Computed values

Crystal, Space group, System, Theory, Remark, Result, experiment
Pb2FeBiO6, P4/mmm, -, PBE, -, V/N 15 A^3/atom, -
monoclinic VTi3Si4, Pm, -, PBE, -, DOS near EF (about ±0.2 eV) 0.550 states/eV per atom, -
monoclinic ordered Mg0.5Cd0.25Zn0.25O, Pm, "biaxially strained by +2% in the (001) plane, cell otherwise fixed", SevenNet-l3i5 (machine-learned potential), -, strain energy per atom 7.612 meV per atom; mean in-plane stress σ∥ (positive = tensile) 4.391 GPa, -
hexagonal Ta2NbV3N6, P-6, -, MACE-MPA-0 (machine-learned potential), -, V/N 10 A^3/atom, -
trigonal ordered AlIn0.5Ga0.5O3, P-3m1, -, PBEsol, -, orientationally averaged effective hole mass (harmonic average) 1.448 m_0, -
orthorhombic Si3CGe2, Imm2, (001) plane strained biaxially by +3%, SevenNet-l3i5 (machine-learned potential), doubtful: it relaxed to a cell whose proportions differ from the given one's by over 8%, V/N 18 A^3/atom, -
orthorhombic LiTiWO5, Amm2, -, CHGNet 0.3.0 (machine-learned potential), -, "polycrystalline shear modulus in the Voigt-Reuss-Hill approximation 27.27 GPa; E_Hill 73.54 GPa; Poisson's ratio (Hill) 0.348; longitudinal sound speed in the polycrystalline material 4.632 km s⁻¹; speed of sound (shear waves, polycrystal) 2.235 km s⁻¹; Debye characteristic temperature from elastic data 325.6 K", -
rock salt lead(II) selenide, Fm-3m, -, GFN1-xTB (tight binding), -, V/N 26 A^3/atom, volume = 28.71 Å³/atom (diffraction)
rhombohedral LaYAl2O6, R32, +1.8% [1-100]/[0001] shear strain, PBE, -, strain energy per atom -0.261 meV per atom; tangential stress 1.380 GPa, -
K2LuAuI6, Fm-3m, -, PBEsol, -, formation energy from the elements -1.2 eV atom⁻¹, -
cubic Mn3SnC, Pm-3m, (001) plane strained biaxially by -1%, PBEsol, -, magnetization M 0.6 μB per atom, "unstrained Mn3SnC (cubic antiperovskite, Pm-3m): saturation moment per atom = 0.234 μB (powder, 5 K, SQUID magnetization)"
CuBiH4, Cmmm, -, r2SCAN, -, V/N 11 A^3/atom, -
rhombohedral KCu4As2, R-3m, (0001) plane strained biaxially by -1.5%, PBE, -, ε⊥ (normal to the (0001) plane) 0.896 %, -
trigonal Pb2MgBr6, P-3m1, -, PW91, -, orientationally averaged effective hole mass (harmonic average) 1.665 m_0, -
HfNbS4, -, "sheet, -1% biaxial strain in its plane", PBEsol, -, DOS near EF (about ±0.2 eV) 0.364 states/eV per atom, -
MnBiTe3, C2/m, -, PBE, doubtful: it includes the strain energy of another functional's geometry, formation energy from the elements -0.1 eV atom⁻¹, -